Calculated properties

1. ThOS (R-3m): HSE06 hybrid DFT calculated least direct gap 4.09 eV [experiment: ThOS (P4/nmm): band gap = 2.22 eV (single crystal, single-crystal optical absorption)]
2. LiAlOS (P4/nmm): r2SCAN meta-GGA calculated least direct gap 3.21 eV
3. rhombohedral Ag₃SCl (R3): HSE06 hybrid DFT calculated least direct gap 1.95 eV
4. CsCl-type lithium chloride: HSE06 hybrid DFT calculated least direct gap 6.39 eV [experiment: LiCl (Fm-3m): band gap = 9.5 eV (approximate, exciton absorption not clearly separated, optical absorption)]
5. monoclinic K₂Zn₂O₃ (P2₁/c): r²SCAN+rVV10 calculated least direct gap 2.02 eV
6. triclinic Y₂Zr₃O₉ (P-1): HSE06 hybrid DFT calculated least direct gap 5.44 eV
7. triclinic KC₂O₃F₃ (P1): HSE06 hybrid DFT calculated least direct gap 7.56 eV
8. rhombohedral GeSb₂I₂ (R-3m): HSE06 hybrid DFT calculated least direct gap 1.27 eV